Computed values

monoclinic AlSc5N6 (space group C2/m), ε_biax = +2% in the (001) plane, all other strains zero
functional: PBE
⟨dNN⟩: 2.201 Å
minimum first-shell coordination distance d_min of Sc: 2.207 Å
longest Sc bond length in the first coordination shell: 2.325 Å

trigonal ordered Mg0.5Zn0.5S0.75Se0.25 (space group P3m1)
functional: PBE
cell volume per atom: 22 Å3/atom

hexagonal W3Ti3SiGe2 (space group P-62m)
functional: PET-OMat-S (machine-learned potential)
remark: without LO-TO splitting
maximum zone-center phonon frequency (no LO-TO splitting): 469 cm-1

cubic Au2S (space group Pn-3m), external pressure of 6 GPa
functional: HSE06
calculated Eg^dir: 2.595 eV

rhombohedral NaSbTe2 (space group R-3m)
functional: r2SCAN
cell volume per atom: 32 Å3/atom

CrRbO2 (space group R-3m), at 10 GPa
functional: PBEsol
electronic density of states near the Fermi level (within about 0.2 eV): 0.331 states/eV per atom
Fermi velocity averaged over the Fermi surface: 2.193 10⁵ m/s
spin polarization near EF: 61.30 %
highest spin magnetic moment among all atomic sites: 2.312 Bohr magnetons

rhombohedral CdPbSeTe (space group R3m), +1.6% [0001] uniaxial strain
functional: r2SCAN
cell volume per atom: 29 Å3/atom

monoclinic Ni3CoSi8 (space group C2/m), +0.75% isotropic strain within the (010) plane
functional: PBE
cell parameter a: 12.78 Å
b lattice parameter: 3.811 Å
c: 6.658 Å
density: 4.784 g/cc
⟨dNN⟩: 2.332 Å
minimum first-shell coordination distance d_min of Si: 2.324 Å

trigonal Al3NPAs (space group P3m1), -2.4% [0001] uniaxial strain
functional: PBEsol
remark: doubtful: the k-mesh, or the interpolation on it, may be too coarse
⟨dNN⟩: 2.139 Å
minimum first-shell coordination distance d_min of P: 2.287 Å
longest P bond length in the first coordination shell: 2.320 Å

orthorhombic ordered SnZr0.5Ti0.5O3 (space group Amm2)
functional: RPBE
E_form: -2.3 eV atom⁻¹

thortveitite-type Mn2P2O7
functional: PBE
cell parameter a: 6.741 Å
b lattice parameter: 8.682 Å
c: 4.608 Å
density: 3.590 g/cc
⟨dNN⟩: 1.661 Å
lattice angle β of the conventional cell: 103.2 degrees
observed: a = 6.62, b = 8.578, c = 4.538 Å (powder, 296 K, X-ray diffraction, on the paper's own axes), density 3.707 g/cm³

hexagonal NiRu5 (space group P-6m2)
functional: MACE-MPA-0 (machine-learned potential)
B0: 304 GPa